Calculated properties

compound; symmetry; system; lab value; theory; remark; result
Al2GaN3; Cm; ordered, space group Cm, 44% unlike pairs; -; r²SCAN; doubtful: it includes the strain energy of another functional's geometry; enthalpy of formation -1.35 eV per atom
MnSiN2; Pna21; -; volume 10.83 Å³/atom (diffraction); GGA-PBEsol; -; atomic volume 10.4 A^3/atom
Ga8SnGeO16; P-1; -3% biaxial strain in the (010) plane, other dimensions held; -; HSE06@PBE; -; calculated bandgap energy 4.55 eV
rutile SnO2; P42/mnm; +1.5% biaxial strain in the (001) plane, other dimensions held; unstrained SnO2 (P42/mnm): band gap 3.6 eV (0 K); DFT-LDA; -; calculated minimum direct band gap 0.328 eV
Ta2W3MoN6; Amm2; +1.5% uniaxial strain along [010]; -; GGA-PBEsol; -; DOS within ~0.4 eV of E_F 0.456 states/eV per atom
Ge5Si4Sn; R3m; -2.25% (0001) biaxial strain; -; GFN1-xTB (tight binding); -; atomic volume 23.3 A^3/atom
ZrN; P63/mmc; -; -; PW91; doubtful; Fermi velocity averaged over the Fermi surface 4.555 10⁵ m/s
Ag2BiNbO6; R-3; -; -; PET-OMat-S (machine-learned potential); -; minimum optical phonon frequency ω_min at the Γ point (imaginary modes negative) 44.91 1/cm
zinc-blende AsIn; -; +2% [111] uniaxial strain; -; GGA-PBEsol; -; "energy relative to the unstrained structure 2.833 meV/atom; uniaxial stress σ (positive in tension) 1.743 GPa"
As3In4P; I-42m; -; -; PBE+D3(BJ); -; minimum optical phonon frequency ω_min at the Γ point (imaginary modes negative) 48.72 1/cm
AlGa4InN6; Cm; +2% (010) biaxial strain; -; GGA-PBEsol; -; "hole effective mass m_h* harmonically averaged over directions 0.417 m0; energy relative to the unstrained structure 10.32 meV/atom; direction-averaged in-plane stress σ_ip (positive for tension) 7.029 GPa"
Cd7Pd3; Im-3m; constrained to the Pd3Ga7 lattice; -; r²SCAN; -; "avg. NN distance r_NN 2.582 Å; mean first-shell distance at the Cd site 2.677 Å"
O3ScY; R3c; constrained to the ScBiO3 lattice; O3ScY (amorphous): band gap 6.0 eV (film); GGA-PBEsol; -; calculated bandgap energy 4.04 eV
rock-salt ZnO; Fm-3m; -; ZnO (wurtzite, P63mc): band gap 3.2 eV; HSE03; -; calculated minimum direct band gap 3.319 eV
C3Hf2Ti; P-3m1; -; -; GGA-PBEsol; -; atomic volume 11.5 A^3/atom
GeSe4Sn; -; two-dimensional (2D) nanosheet, constrained to the ZrSnSe4 lattice; -; GGA-PBE; -; "avg. NN distance r_NN 2.656 Å; thickness between the outermost atoms 3.083 Å; average Ge-site bond length (6 nearest neighbors) 2.640 Å"